First-principles data

| compound | symmetry | case | theory | remark | result | expt. |
|---|---|---|---|---|---|---|
| ZnCdBi4O12 | Pm | - | SCAN | doubtful: the gap is so narrow that the bands may be inverted | directionally averaged hole effective mass (harmonic mean) 8.410 mₑ | - |
| B3N2P (010) surface | Cm | d_slab = 8.0 Å | LDA | doubtful: it includes the strain energy of another functional's geometry | E_surf 1.92 J/m² | - |
| GaGeTe | R-3m | - | SevenNet-l3i5+D3(BJ) (machine-learned potential) | - | mean atomic volume 27.7 A^3/atom | - |
| IrPtGeSi (010) surface | Pmn21 | d_slab = 11.0 Å | LDA | - | work function φ 4.86 eV | - |
| Sn3Si (110) surface | I-42d | d_slab = 5.6 Å | LDA | doubtful: it includes the strain energy of another functional's geometry | E_surf 0.49 J/m² | - |
| SrBaIrO4 | I4mm | - | GGA-PBE | - | mean atomic volume 15.0 A^3/atom | - |
| Na2H6SeSO10 | P1 | - | LDA | - | calculated bandgap 4.03 eV | - |
| In4P3As (010) surface | Cm | d_slab = 8.4 Å | GGA-PBEsol | - | IP 5.32 eV | - |
| ZrOSe (100) surface | P4/nmm | d_slab = 9.1 Å | GGA-PBEsol | - | calculated lowest direct bandgap 1.017 eV | - |
| A15 V3Si | Pm-3n | - | GGA-PBEsol | - | near-Fermi-level density of states (DOS, window half-width ≈ 0.4 eV) 1.252 states/eV per atom | - |
| HfNbCN | R3m | Zr substituting for Hf, 7.69% Zr | r²SCAN | - | cell parameter a 3.188 angstrom; unit cell dimension c 15.72 angstrom; mean dopant-site bond length (CN = 6) 2.287 angstrom; change in average atomic volume 0.138 % | - |
| AlSe | C2/m | - | rev-vdW-DF2 | - | mean atomic volume 25.7 A^3/atom | - |
| AlGaO3 (11-20) surface | R3c | d_slab = 7.3 Å | HSE06@PBE | - | calculated bandgap 4.10 eV | AlGaO3 (alloy, R-3c): band gap = 6.45 eV (film, XPS energy-loss onset) |
| InAlO3 | R32 | - | LDA | - | calculated bandgap 2.53 eV | - |
| lithium antimonide (Li3Sb) | Pm-3m | V(Li)^0 defect (site 1 of 2), 32 atoms per supercell | GGA-PBEsol | - | near-Fermi-level density of states (DOS, window half-width ≈ 0.4 eV) 0.425 states/eV per atom | - |
| Zr3TiN4 | R-3m | Sc substituting for Zr (site 2 of 2), 1 in 12 | PET-OMat-S (machine-learned potential) | - | substitution energy -0.56 eV | - |
| RbKTiCl6 | F-43m | - | PET-MAD-S 1.6 (machine-learned potential) | - | mean atomic volume 27.1 A^3/atom | - |
| ThCu2 | P6/mmm | (11-20) surface, 10.8 Å film | optB86b-vdW | - | near-Fermi-level density of states (DOS, window half-width ≈ 0.2 eV) 0.882 states/eV per atom | - |
| CuAl2-type Ta2Ni | - | Co(Ni) defect, 6.25% Co substitution | GGA-PBEsol | - | near-Fermi-level density of states (DOS, window half-width ≈ 0.4 eV) 0.907 states/eV per atom | - |
| 1H-CaAlSi | P-6m2 | - | MACE-MPA-0 (machine-learned potential) | - | ΔE_f -0.40 eV atom⁻¹ | - |
| Ni2Cu3 (001) surface | C2/m | d_slab = 12.0 Å | GGA-PBE | doubtful | near-Fermi-level density of states (DOS, window half-width ≈ 0.2 eV) 0.940 states/eV per atom | - |
| MgCd2Zn3O6 (100) surface | C2 | d_slab = 5.1 Å | r²SCAN | doubtful: it includes the strain energy of another functional's geometry | E_surf 1.03 J/m² | - |
| Co2ZrSi2 (100) surface | I4/mmm | d_slab = 5.6 Å | rev-vdW-DF2 | - | work function φ 4.70 eV | - |
| Li2AuCd | Fm-3m | Ag(Cd) defect, 1 out of 8 | r²SCAN | - | cell parameter a 6.294 angstrom; mean dopant-site bond length (CN = 8) 2.657 angstrom; change in average atomic volume -0.789 % | - |
| niobium arsenide (NbAs) | I41md | (100)-oriented surface, d_slab = 3.4 Å | HSE | - | IP 4.94 eV | - |
| CuGa2SiN4 | P-6m2 | (11-20) surface, 8.0 Å film | GGA-PBEsol | - | E_surf 1.72 J/m² | - |
| NaNO2 | Imm2 | (010) surface, 8.1 Å film | HSE06@PBE | - | IP 7.51 eV | - |
| Li2MgAg4Cd | R-3m | - | GGA-PBE | - | cell parameter a 4.642 angstrom; unit cell dimension c 22.75 angstrom | - |
| nickel(II) bromide (NiBr2) | R-3m | - | GGA-PBEsol | - | calculated width of the largest electronic gap close to E_F 0.477 eV; calculated E_LUMO − E_HOMO 0.477 eV | band gap = 3.5 eV (single crystal, 100 K, photoconductivity) |
| rutile titania (001) surface | - | d_slab = 8.9 Å | GGA-PBEsol | doubtful: it includes the strain energy of another functional's geometry | E_surf 1.26 J/m² | TiO2 (rutile, P42/mnm): mean surface energy = 2.2 J/m² (anhydrous surface) |
| MgZn5O6 | P1 | Cu(Zn) defect (site 5 of 5), 1 out of 10 | GGA-PBE | - | cell parameter a 3.283 angstrom; unit-cell parameter b 5.269 angstrom; unit cell dimension c 8.717 angstrom; mean dopant-site bond length (CN = 4) 2.012 angstrom; change in average atomic volume -0.148 % | - |
| Cd3Pr | Fm-3m | - | GGA-PBE | not the ground state | K_0 46 GPa | - |